crystal, symmetry, case, functional, remark, result, lab value
ZrTiSi2, -, "(100)-cut slab, approximately 8 Å thick, indexed in the unit cell of the ordered structure", DFT (PBE), -, WF 3.7 eV, -
VO2, -, "(100)-cut slab, ca. 9 Å thick, outermost oxygen exchanged for sulfur", DFT (LDA), -, magnetization M 0.3 μ_B/atom, -
orthorhombic Na2S (001) surface, Pnma, 16.6 Å thick film, RPBE, doubtful: it includes the strain energy of another functional's geometry, specific surface energy 0.3 J m⁻², -
β-Cu2HgI4, -, -, DFT (PBEsol), -, computed electronic band gap 0.8 eV, "Cu2HgI4 (I-42m): band gap = 1.96 eV (film, optical measurement)"
monoclinic Hf4ZnSn, C2/m, -, DFT (PBE), -, density of states within about 0.2 eV of the Fermi energy 0.457 states/eV per atom, -
Ca2CuO3, -, "(001) film, about 12 Å thick, with Sr for the outermost Ca", PBE+D3(BJ), -, computed electronic band gap 0.0 eV, -
rhombohedral Mg2SSe (11-20) surface, R3m, 18.2 Å thick film, DFT (PBE), -, E_vac − E_CBM 3.6 eV, -
monoclinic SiGeCOS, Cc, -, LAK, -, computed electronic band gap 2.9 eV, -